Computed values

Crystal; Space group; experiment; Functional; Remark; Result
Mo6PbSn; Pm-3; -; DFT (PBE); -; "ρ 10.96 g/cm³; average nearest-neighbor distance ⟨dNN⟩ 2.622 Å; cell length a 5.150 Å; mean Mo-site bond distance (CN = 14) 2.993 Å"
D022 TiAl3; I4/mmm; density = 3.37 g/cm³ (tetragonal), a = 3.85, c = 8.59 Å (D0_22); DFT (PBEsol); -; "ρ 3.433 g/cm³; average nearest-neighbor distance ⟨dNN⟩ 2.699 Å; cell length a 3.816 Å; c 8.558 Å; mean Ti-site bond distance (CN = 12) 2.811 Å"
SnCdSTe; R3m; -; rev-vdW-DF2; -; "ρ 6.199 g/cm³; average nearest-neighbor distance ⟨dNN⟩ 2.892 Å; cell length a 4.216 Å; c 20.40 Å; mean Cd-site bond distance (CN = 6) 2.918 Å"
alpha-MnTe; P63/mmc; density = 6 g/cm³ (hexagonal, 298 K), a = 4.12, c = 6.7 Å (NiAs type, composition may deviate from nominal); DFT (PBE); not the ground state; "ρ 6.636 g/cm³; average nearest-neighbor distance ⟨dNN⟩ 2.852 Å; cell length a 4.222 Å; mean Mn-site bond distance (CN = 8) 2.878 Å"
Co6FeNi7; P4/mmm; -; DFT (PBE); -; "ρ 8.725 g/cm³; average nearest-neighbor distance ⟨dNN⟩ 2.447 Å; cell length a 2.964 Å; c 17.77 Å; average first-shell bond length around the Co site 2.524 Å"
rock-salt RbI; -; density = 3.56 g/cm³ (273 K), a = 7.34 Å (rock-salt, 298 K, powder X-ray diffraction); DFT (PBEsol); -; "ρ 3.626 g/cm³; average nearest-neighbor distance ⟨dNN⟩ 3.650 Å; cell length a 7.300 Å; mean I-site bond distance (CN = 6) 3.650 Å"
Ag2Ga2Se3Te; P3m1; -; PBE+D3(BJ); -; "ρ 5.502 g/cm³; average nearest-neighbor distance ⟨dNN⟩ 2.500 Å; cell length a 4.273 Å; c 13.74 Å; mean Ag-site bond distance (CN = 4) 2.588 Å"
face-centered cubic Ta; -; Ta (Im-3m): density = 16.6 g/cm³ (bulk); r2SCAN meta-GGA; -; "ρ 16.10 g/cm³; average nearest-neighbor distance ⟨dNN⟩ 2.978 Å; cell length a 4.211 Å; shortest Ta–X distance (X any atom) 2.978 Å"
SnGe; P63/mmc; -; DFT (PBE); -; "ρ 6.325 g/cm³; average nearest-neighbor distance ⟨dNN⟩ 2.929 Å; cell length a 4.102 Å; c 6.896 Å; shortest Sn–X distance (X any atom) 2.929 Å"
ScGaO3; R3c; -; DFT (PBEsol); -; "ρ 5.088 g/cm³; average nearest-neighbor distance ⟨dNN⟩ 1.960 Å; cell length a 5.172 Å; c 13.75 Å; mean Sc-site bond distance (CN = 6) 2.114 Å"
ReSSe; R3m; -; PBE+D3(BJ); -; "ρ 9.205 g/cm³; average nearest-neighbor distance ⟨dNN⟩ 2.437 Å; cell length a 3.133 Å; c 18.92 Å; mean Re-site bond distance (CN = 6) 2.474 Å"
Ge5S3Te2; R-3m; -; DFT (PBEsol); -; "ρ 5.505 g/cm³; average nearest-neighbor distance ⟨dNN⟩ 2.763 Å; cell length a 3.946 Å; c 47.96 Å; mean Ge-site bond distance (CN = 6) 2.786 Å"
MoCr2Pb6; C222; -; DFT (PBE); "not the ground state; doubtful"; "ρ 10.66 g/cm³; average nearest-neighbor distance ⟨dNN⟩ 3.082 Å; cell length a 5.729 Å; b 9.697 Å; c 8.095 Å; mean Pb-site bond distance (CN = 10) 3.227 Å"
Ba2TiMnO6; Fm-3m; -; DFT (PBEsol); not the ground state; "ρ 6.496 g/cm³; average nearest-neighbor distance ⟨dNN⟩ 2.109 Å; cell length a 7.852 Å; mean Ba-site bond distance (CN = 12) 2.776 Å"
Cu2Zn3O5; Imm2; -; r2SCAN meta-GGA; -; "ρ 5.742 g/cm³; average nearest-neighbor distance ⟨dNN⟩ 1.952 Å; cell length a 3.216 Å; b 16.03 Å; c 4.523 Å; mean Cu-site bond distance (CN = 4) 1.956 Å"
KNdTe2; R-3m; a = 4.578 Å (single crystal, single-crystal X-ray diffraction); DFT (PBEsol); -; "ρ 5.015 g/cm³; average nearest-neighbor distance ⟨dNN⟩ 3.234 Å; cell length a 4.565 Å; c 24.13 Å; mean K-site bond distance (CN = 6) 3.504 Å"